Computed values

Ba<sub>2</sub>TlO<sub>3</sub>Br [P4/nmm]; MACE-MPA-0+D3(BJ) (machine-learned potential); lowest optical phonon frequency at Γ (imaginary shown as negative) -69.04 1/cm
SnTl<sub>2</sub>Se<sub>2</sub>O<sub>8</sub> [R-3m]; PBEsol; G<sub>H</sub> 10.52 GPa; Hill-averaged Young's modulus 28.69 GPa; elastic stiffness c11 54.29 GPa; elastic stiffness c12 36.97 GPa; elastic stiffness c13 22.52 GPa
MgIr<sub>3</sub> [Imm2], biaxially strained by -2.25% in the (001) plane; PET-OMat-S (machine-learned potential) (remark: without LO-TO splitting); top zone-centre optical mode 360 1/cm
CsRb5Au2Br4 [C2/m], -0.5% biaxial strain in the (001) plane; r²SCAN; static dielectric constant ε<sub>0</sub> 5.2
Cu3Au-type TiIr<sub>3</sub>; LDA; electronic density of states near the Fermi level (within about 0.2 eV) 0.666 states/eV per atom; average electron speed at the Fermi level 4.998 10⁵ m/s
La<sub>2</sub>CCl<sub>2</sub> [P-3m1]; HSE06+D3(BJ); bulk modulus 42 GPa
K<sub>2</sub>LiAs [R3m]; optB88-vdW (remark: doubtful: it relaxed to a cell whose proportions differ from the given one's by over 8%); mean atomic volume 28.8 Å³ per atom
SnSi<sub>2</sub>Ge<sub>3</sub> [Cm]; HSE06; formation energy from the elements 0.05 eV/atom
Ga4Te3Se3 [P1]; r²SCAN; maximum first-shell Ga–neighbour separation r<sub>max</sub> 2.671 Å
BaP<sub>2</sub> [I4<sub>1</sub>/amd]; r²SCAN; formation energy from the elements -0.85 eV/atom
Pb<sub>3</sub>ZnSnTe<sub>5</sub> [R3m], keeping the Pb<sub>3</sub>CdSnTe<sub>5</sub> lattice; r²SCAN; theoretical band gap 0.20 eV
BaPtBiO<sub>6</sub> [P312], +0.5% axial strain in the [11-20] direction; r²SCAN; mean atomic volume 16.5 Å³ per atom
Ba<sub>5</sub>P<sub>4</sub> [Cmce]; r²SCAN; lattice parameter a 16.63 Å; lattice parameter b 8.396 Å; unit cell dimension c 8.483 Å; density 4.546 g/cc; nearest-neighbor distance averaged over all atoms 3.021 Å; shortest Ba–neighbor distance in the first coordination shell 3.220 Å; vs measured: a = 16.521, b = 8.342, c = 8.422 Å (on the paper's own axes)
Cu<sub>2</sub>Al<sub>7</sub> [P-31m]; r²SCAN; mean atomic volume 14.8 Å³ per atom
LiTiIrSn [F-43m]; DSH; theoretical band gap 1.67 eV
La<sub>2</sub>CoIrGe<sub>2</sub> [P-4m2]; BEEF-vdW; electronic density of states near the Fermi level (within about 0.4 eV) 0.726 states/eV per atom; spin polarisation in the vicinity of the Fermi level 14.20 %; maximum site-projected spin moment 0.747 μ_B
LiSc2TaO6 [R3], +1.5% biaxial strain in the (0001) plane; DD-RSH-CAM+SOC; theoretical band gap 7.45 eV
HfRuCoGa [F-43m]; revTPSS; formation energy from the elements -0.61 eV/atom
KMg<sub>4</sub>P<sub>3</sub> [P4/mmm]; r²SCAN; lowest optical phonon frequency at Γ (imaginary shown as negative) 34.31 1/cm; mean κ<sub>lat</sub> (T = 300 K) 1.931 W/m·K; basal-plane (⊥ c) lattice thermal conductivity at T = 300 K 2.693 W/m·K; κ<sub>L</sub>,c(300 K) 0.407 W/m·K; directionally averaged lattice thermal conductivity at 300 K without isotope scattering 1.978 W/m·K
RbCeS<sub>2</sub> [R-3m], -1.2% axial strain in the [1-100] direction; r²SCAN; mean atomic volume 30.0 Å³ per atom; vs measured: unstrained RbCeS2 (R-3m): volume = 29.77 Å³/atom (293 K, diffraction)
CaF2-type PtAl<sub>2</sub>; PBEsol; lowest optical phonon frequency at Γ (imaginary shown as negative) 238.0 1/cm
ordered In<sub>0.5</sub>Ga<sub>0.5</sub>S<sub>0.5</sub>Se<sub>0.5</sub> [P6<sub>3</sub>mc]; PET-MAD-S 1.6+D3(BJ) (machine-learned potential) (remark: without LO-TO splitting); top zone-centre optical mode 311 1/cm
ordered K<sub>0.5</sub>Na<sub>0.5</sub>MgAs [P4mm]; rMGGAC; theoretical E<sub>g</sub> (direct) 2.196 eV
Pd<sub>3</sub>Au [I4/mmm]; PBEsol; mean atomic volume 15.1 Å³ per atom